Simulation summary

According to HSE03, Y4Au5In [P4/mmm] has a calculated band gap of 0.00 eV.

According to HISS+SOC, IrIn2O6(001) [Pnnm, orthorhombic] (film thickness 13.1 Å) has a calculated band gap of 0.00 eV.

At the HISS level, an atomically thin sheet of Cu2ZrS3 [P2_1/m, monoclinic] (3-layer stack) shows a calculated band gap of 1.87 eV.

At the HISS+SOC level, MgZn3Se3Te(11-20) [R3m, rhombohedral] (film thickness 6.2 Å) shows a calculated band gap of 3.12 eV.

At the r2SCAN+SOC level, the (010) surface of Y2Rh2Zn [C2/c] (8.0 Å film) shows a calculated band gap of 0.00 eV.

According to hybrid DFT (HSE06), NaBeP(100) [P4/nmm, tetragonal] (film thickness 5.6 Å) has a calculated band gap of 1.43 eV.

According to hybrid DFT (HSE06), KAuS3 [C2/c] has a calculated band gap of 2.74 eV.

At the hybrid DFT (HSE06) level, a (100) slab of CaPtAl (thickness: approx. 7 Å) shows a calculated band gap of 0.00 eV.

At the DFT (PBEsol) level, Sr6RhSb2(10-10) [P-62m, hexagonal] (film thickness 15.0 Å) shows a calculated band gap of 0.00 eV.

At the HSE06+D3(BJ) level, HfZrSn6S16 [Cm, monoclinic] shows a calculated band gap of 1.93 eV.

At the HSE12s level, TiAuAl(11-20) [P6_3/mmc, hexagonal] (film thickness 8.8 Å) shows a calculated band gap of 0.00 eV.

At the TM level, the (001) face of ZnTiO3 (zinc metatitanate) [P-1, triclinic] (film thickness 10.0 Å) shows a calculated band gap of 3.15 eV. Experimentally, bulk ZnTiO3 (R-3) has a band gap of 3.1 eV.

According to HSEsol, Li2TlMnBr6 [P-1] has a calculated band gap of 0.66 eV.

At the HISS+SOC level, post-perovskite magnesium metagermanate(110) [Cmcm, orthorhombic] (film thickness 10.8 Å) shows a calculated band gap of 4.81 eV. Measurements on bulk MgGeO3 (Pbca) find an optical gap of 5.68 eV (polycrystal, 295 K, diffuse reflectance).

At the hybrid DFT (HSE06) level, ZrPtSi(10-10) [P6_3mc, hexagonal] (film thickness 10.9 Å) shows a calculated band gap of 0.00 eV.

At the DFT (r2SCAN) level, Ag4Zn5(100) [I4/mmm, tetragonal] (film thickness 4.1 Å) shows a calculated band gap of 0.00 eV.